Task: estimate the vdW-DF-cx result for γ-TiAl in No. 123 (P = 4 GPa).
Answer: DOS within ~0.2 eV of E<sub>F</sub> 0.888 states/eV per atom, avg. Fermi velocity v<sub>F</sub> 3.729 10⁵ m/s, Drude plasma energy ħω_p averaged over directions 5.004 eV, ab-plane unscreened plasma frequency 5.177 eV, free-carrier plasma energy in the c direction 4.640 eV and bulk resistivity × MFP, directional mean 8.484 10⁻¹⁶ Ω m²

Q: What does PBE give for AuCd in No. 194 (with the lattice vectors of AuSn)?
A: The DOS within ~0.2 eV of E<sub>F</sub> is 0.267 states/eV per atom and the avg. Fermi velocity v<sub>F</sub> is 11.16 10⁵ m/s.

Q: What does RPBE give for ordered Ti<sub>0.5</sub>Zr<sub>0.5</sub>Ni in No. 225 (with the lattice vectors of TiNi<sub>2</sub>Al)?
A: The DOS within ~0.2 eV of E<sub>F</sub> is 1.185 states/eV per atom, the avg. Fermi velocity v<sub>F</sub> is 3.404 10⁵ m/s and the maximum local spin moment is 0.000 μB.

Q: What does PBEsol give for TaWMo in P3m1?
A: The DOS within ~0.2 eV of E<sub>F</sub> is 0.460 states/eV per atom, the avg. Fermi velocity v<sub>F</sub> is 7.532 10⁵ m/s, the Drude plasma energy ħω_p averaged over directions is 7.288 eV, the ab-plane unscreened plasma frequency is 7.147 eV, the free-carrier plasma energy in the c direction is 7.562 eV and the bulk resistivity × MFP, directional mean is 8.368 10⁻¹⁶ Ω m².

Q: What does r2SCAN give for hexagonal TiTaAg2 in P-6m2 (remark: doubtful: the average over energy may be far from the value at the Fermi level itself, and can even change the other way)?
A: The DOS within ~0.2 eV of E<sub>F</sub> is 0.950 states/eV per atom.

Task: estimate the r2SCAN result for MoB in No. 187.
Answer: DOS within ~0.2 eV of E<sub>F</sub> 0.899 states/eV per atom and avg. Fermi velocity v<sub>F</sub> 4.236 10⁵ m/s

Q: What does PBE give for NaZnGe in No. 129 (remark: doubtful)?
A: The DOS within ~0.2 eV of E<sub>F</sub> is 0.311 states/eV per atom.

Task: estimate the r2SCAN result for TiMoN in No. 156.
Answer: DOS within ~0.2 eV of E<sub>F</sub> 0.415 states/eV per atom and avg. Fermi velocity v<sub>F</sub> 4.970 10⁵ m/s

Task: estimate the PBEsol result for ordered W<sub>0.6</sub>Mo<sub>0.4</sub> in No. 166.
Answer: DOS within ~0.2 eV of E<sub>F</sub> 0.492 states/eV per atom, Drude plasma energy ħω_p averaged over directions 7.929 eV, ab-plane unscreened plasma frequency 7.933 eV, free-carrier plasma energy in the c direction 7.922 eV, bulk resistivity × MFP, directional mean 7.279 10⁻¹⁶ Ω m² and basal-plane ρλ 7.242 10⁻¹⁶ Ω m²

Q: What does r2SCAN give for W<sub>2</sub>CoB<sub>2</sub> in No. 71?
A: The DOS within ~0.2 eV of E<sub>F</sub> is 0.464 states/eV per atom, the Drude plasma energy ħω_p averaged over directions is 4.476 eV and the bulk resistivity × MFP, directional mean is 10.42 10⁻¹⁶ Ω m².

Q: What does r2SCAN give for Ti<sub>2</sub>CN in No. 166?
A: The DOS within ~0.2 eV of E<sub>F</sub> is 0.321 states/eV per atom, the avg. Fermi velocity v<sub>F</sub> is 6.196 10⁵ m/s, the Drude plasma energy ħω_p averaged over directions is 6.293 eV, the ab-plane unscreened plasma frequency is 6.397 eV, the free-carrier plasma energy in the c direction is 6.081 eV and the bulk resistivity × MFP, directional mean is 8.703 10⁻¹⁶ Ω m².

Task: estimate the AM05 result for C15 TaBe<sub>2</sub>.
Answer: DOS within ~0.2 eV of E<sub>F</sub> 0.648 states/eV per atom

Task: estimate the PBEsol result for B2 RuGa in Pm-3m.
Answer: DOS within ~0.2 eV of E<sub>F</sub> 0.868 states/eV per atom, avg. Fermi velocity v<sub>F</sub> 4.934 10⁵ m/s, Voigt–Reuss–Hill shear modulus 103.3 GPa, Hill-averaged Young's modulus 269.0 GPa, elastic constant C<sub>11</sub> 331.1 GPa and elastic constant C<sub>12</sub> 174.9 GPa

Q: What does PBEsol give for rock salt LaSb in No. 225?
A: The DOS within ~0.2 eV of E<sub>F</sub> is 0.156 states/eV per atom, the avg. Fermi velocity v<sub>F</sub> is 5.184 10⁵ m/s, the Voigt–Reuss–Hill shear modulus is 31.06 GPa, the Hill-averaged Young's modulus is 78.94 GPa, the elastic constant C<sub>11</sub> is 144.1 GPa and the elastic constant C<sub>12</sub> is 14.01 GPa.

Task: estimate the r2SCAN result for A15 V<sub>3</sub>Ge in No. 223.
Answer: DOS within ~0.2 eV of E<sub>F</sub> 1.337 states/eV per atom

Experiment gives LaH2 (Fm-3m) a plasma energy of 3.88 eV (film, ellipsometry).
Q: What does r2SCAN give for fluorite-type LaH<sub>2</sub>?
A: The DOS within ~0.2 eV of E<sub>F</sub> is 0.305 states/eV per atom, the avg. Fermi velocity v<sub>F</sub> is 5.327 10⁵ m/s, the Drude plasma energy ħω_p averaged over directions is 3.974 eV and the bulk resistivity × MFP, directional mean is 17.31 10⁻¹⁶ Ω m².

Task: estimate the MS2 result for CsCl-type MgPd in Pm-3m (-1% biaxial strain in the (001) plane).
Answer: DOS within ~0.2 eV of E<sub>F</sub> 0.401 states/eV per atom and half-trace of the in-plane stress tensor (compression negative) 2.124 GPa

Q: What does PBE give for MgCu2-type ZrW<sub>2</sub>?
A: The DOS within ~0.2 eV of E<sub>F</sub> is 0.443 states/eV per atom.

Q: What does PBE give for rock-salt ScBi in Fm-3m?
A: The DOS within ~0.2 eV of E<sub>F</sub> is 0.197 states/eV per atom, the avg. Fermi velocity v<sub>F</sub> is 6.074 10⁵ m/s, the Voigt–Reuss–Hill shear modulus is 31.18 GPa, the Hill-averaged Young's modulus is 79.55 GPa, the elastic constant C<sub>11</sub> is 133.3 GPa and the elastic constant C<sub>12</sub> is 21.95 GPa.

Q: What does LDA give for TiAu2Al in Fm-3m?
A: The DOS within ~0.2 eV of E<sub>F</sub> is 0.579 states/eV per atom.

Task: estimate the LDA result for C11b HfPd<sub>2</sub>.
Answer: DOS within ~0.2 eV of E<sub>F</sub> 0.601 states/eV per atom and avg. Fermi velocity v<sub>F</sub> 4.418 10⁵ m/s

Q: What does r2SCAN give for gray antimony (Sb) (P = 1 GPa) (remark: doubtful)?
A: The DOS within ~0.2 eV of E<sub>F</sub> is 0.098 states/eV per atom.

Task: estimate the r2SCAN result for TiMoC in No. 119.
Answer: DOS within ~0.2 eV of E<sub>F</sub> 0.521 states/eV per atom, Voigt–Reuss–Hill shear modulus 101.0 GPa, Hill-averaged Young's modulus 260.4 GPa, elastic constant C<sub>11</sub> 446.8 GPa, elastic constant C<sub>12</sub> 114.8 GPa and elastic constant C<sub>13</sub> 127.9 GPa

Q: What does SCAN give for Ta<sub>3</sub>Sb in No. 223?
A: The DOS within ~0.2 eV of E<sub>F</sub> is 0.322 states/eV per atom.

Task: estimate the r2SCAN+D3(BJ)-ATM result for SrB<sub>2</sub> in No. 191.
Answer: DOS within ~0.2 eV of E<sub>F</sub> 0.447 states/eV per atom and avg. Fermi velocity v<sub>F</sub> 4.250 10⁵ m/s

When AuCu3 (L1_2, Pm-3m) at ambient pressure is measured, the C12 is 135 GPa (single crystal, 298 K). When AuCu3 (Pm-3m) at ambient pressure is measured, the C11 is 190.7 GPa (single crystal). When AuCu3 (fcc, Fm-3m) at ambient pressure is measured, the Young's modulus is 114.74 GPa (polycrystal). When AuCu3 (fcc, Pm-3m) at ambient pressure is measured, the C44 is 66.3 GPa (single crystal, ordered).
Task: estimate the PBEsol result for L12 AuCu3 in Pm-3m (at 4 GPa).
Answer: DOS within ~0.2 eV of E<sub>F</sub> 0.275 states/eV per atom, Voigt–Reuss–Hill shear modulus 62.24 GPa, Hill-averaged Young's modulus 168.7 GPa, elastic constant C<sub>11</sub> 242.5 GPa, elastic constant C<sub>12</sub> 170.8 GPa and elastic constant C<sub>44</sub> 90.05 GPa

Q: What does TPSS give for CsCl-type VRu (sheared by +5.4% between the [001] and [110] axes)?
A: The DOS within ~0.2 eV of E<sub>F</sub> is 1.571 states/eV per atom, the avg. Fermi velocity v<sub>F</sub> is 3.050 10⁵ m/s, the energy difference ΔE with respect to the unstrained lattice is 14.29 meV per atom and the σ<sub>shear</sub> is 6.138 GPa.

Task: estimate the PBE result for hcp Zn in P63/mmc (at 8 GPa).
Answer: DOS within ~0.2 eV of E<sub>F</sub> 0.194 states/eV per atom

Task: estimate the PBE result for MoTiN2 in P-6m2.
Answer: DOS within ~0.2 eV of E<sub>F</sub> 0.579 states/eV per atom and avg. Fermi velocity v<sub>F</sub> 2.671 10⁵ m/s

Task: estimate the PBEsol result for TaWMoAs<sub>3</sub> in No. 156.
Answer: DOS within ~0.2 eV of E<sub>F</sub> 0.519 states/eV per atom, Voigt–Reuss–Hill shear modulus 112.6 GPa, Hill-averaged Young's modulus 284.6 GPa, elastic constant C<sub>11</sub> 280.3 GPa, elastic constant C<sub>12</sub> 118.2 GPa and elastic constant C<sub>13</sub> 166.4 GPa

Task: estimate the WC result for W<sub>3</sub>Ag in No. 65.
Answer: DOS within ~0.2 eV of E<sub>F</sub> 0.627 states/eV per atom and avg. Fermi velocity v<sub>F</sub> 5.293 10⁵ m/s

Task: estimate the vdW-DF-cx result for face-centered cubic Au.
Answer: DOS within ~0.2 eV of E<sub>F</sub> 0.278 states/eV per atom and avg. Fermi velocity v<sub>F</sub> 13.80 10⁵ m/s